Calculated properties

Calculations on ZrNiSi in P-62m (on the lattice of ZrRuSi) with DFT-HSE06 yield a DOS within ~0.2 eV of E_F of 0.202 states/eV per atom.
With DFT-PBEsol, we obtain for PbGe3 in P-4m2 (+1% biaxial strain in the (110) plane, other dimensions held) a DOS within ~0.2 eV of E_F of 0.131 states/eV per atom, a strain-induced change in total energy of 1.945 meV per atom and a mean biaxial stress (tension positive) of 1.121 GPa.
With DFT-PBEsol, we obtain for Pt2Ir3Al5 in P4/mmm (on the lattice of Pt2Ni3Al5) a DOS within ~0.2 eV of E_F of 0.395 states/eV per atom.
Calculations on UCu2Si2 in P4/nmm (+3% biaxial strain in the (100) plane, other dimensions held) with DFT-HSE06 yield a DOS within ~0.2 eV of E_F of 0.238 states/eV per atom, a spin polarisation near the Fermi level of 23.47 % and a largest atomic spin magnetic moment of 2.052 μB. In the lab, unstrained UCu2Si2 (I4/mmm) shows an ordered moment of 2 μB (for U, neutron powder diffraction).